First-principles data

## SnGeO4 in I-4m2
DFT (PBEsol) results
remark: without LO-TO splitting
highest optical phonon frequency at Γ: 782 cm-1

## La<sub>2</sub>AgCd<sub>3</sub> in P-6m2
DFT (PBEsol) results
remark: without LO-TO splitting
highest optical phonon frequency at Γ: 141 cm-1

## InYSn<sub>2</sub> in P4/mmm
r2SCAN meta-GGA results
remark: without LO-TO splitting
highest optical phonon frequency at Γ: 156 cm-1

## TiNiSi-type TiPtGe
r2SCAN meta-GGA results
remark: without LO-TO splitting
highest optical phonon frequency at Γ: 304 cm-1

## ScGa3Al2N6 in P-4m2
DFT (PBEsol) results
remark: without LO-TO splitting
highest optical phonon frequency at Γ: 772 cm-1

## TeSe2 in C2
optPBE-vdW results
remark: doubtful: it relaxed to a cell whose proportions differ from the given one's by over 8%; without LO-TO splitting
highest optical phonon frequency at Γ: 173 cm-1

## SrRuCdH<sub>6</sub> in R3m
AM05 results
remark: without LO-TO splitting
highest optical phonon frequency at Γ: 1859 cm-1

## TiAu<sub>3</sub> in Pm-3m
DFT-LDA results
remark: without LO-TO splitting
highest optical phonon frequency at Γ: 166 cm-1

## Cu<sub>6</sub>S<sub>2</sub>Se in I4/mmm
r2SCAN meta-GGA results
remark: without LO-TO splitting
highest optical phonon frequency at Γ: 274 cm-1

## Mg<sub>4</sub>HgSe<sub>2</sub>Te<sub>3</sub> in Imm2
r2SCAN meta-GGA results
remark: without LO-TO splitting
highest optical phonon frequency at Γ: 296 cm-1

## HfSiO<sub>4</sub> (hafnium orthosilicate) in I4<sub>1</sub>/amd, at 15 gigapascals
r2SCAN meta-GGA results
remark: without LO-TO splitting
highest optical phonon frequency at Γ: 1110 cm-1
expt.: HfSiO4 (I41/amd) at ambient pressure: highest zone-centre phonon = 1022 cm⁻¹ (powder, Raman spectroscopy)

## LaMnCo<sub>2</sub> in R-3m
r2SCAN meta-GGA results
remark: without LO-TO splitting
highest optical phonon frequency at Γ: 268 cm-1